Simulation summary

| formula | space group | system | functional | remark | result | experiment |
|---|---|---|---|---|---|---|
| ω-Hf | - | - | r2SCAN meta-GGA | - | computed band gap 0.00 eV | Hf (hcp, P63/mmc): band gap = 0 eV (a metal, no gap) |
| MoIr | P4/mmm | - | r2SCAN meta-GGA | - | volume 14.8 Å³ per atom | MoIr (Pmma): volume = 14.64 Å³/atom (diffraction) |
| Al₃₅P₃₆H₃ | P3m1 | - | derived from HSE06, and from the study of doping limits (r2SCAN, against HSE06's band edges) | - | span between the two doping limits 0.50 eV | - |
| SrNiO₃ | Pnma | - | r2SCAN meta-GGA | - | volume 12.0 Å³ per atom | - |
| Ca₃Sn₂O₇ | Cmc2₁ | - | r2SCAN+rVV10 | - | volume 12.9 Å³ per atom | - |
| Li₄TiO₄ | Cmcm | (110) surface | r2SCAN+rVV10 | - | ionization potential 5.39 eV | - |
| PbICl | Pnma | - | r2SCAN+rVV10 | - | net moment 0.00 μB per atom | - |
| AgPH₂S | P2 | - | r2SCANh | - | energy of formation -0.11 eV per atom | - |
| PmCd₂F₇ | P-1 | - | HSE06 hybrid DFT | 4f levels left out | computed band gap 5.57 eV | - |
| Ca3TeSeS | P3m1 | - | the study of doping limits (r2SCAN+rVV10, against HSE06's band edges) | - | n-type doping limit below the conduction-band bottom -1.21 eV; p-type doping limit above the valence-band top -0.63 eV; higher doping limit -0.63 eV | - |
| Zr₃WRe₅ | R-3m | - | r2SCAN meta-GGA | - | computed band gap 0.00 eV | - |
| GeSi₃ | P-3m1 | (10-10) surface | r2SCAN+rVV10 | - | surface energy 1.34 J/m² | - |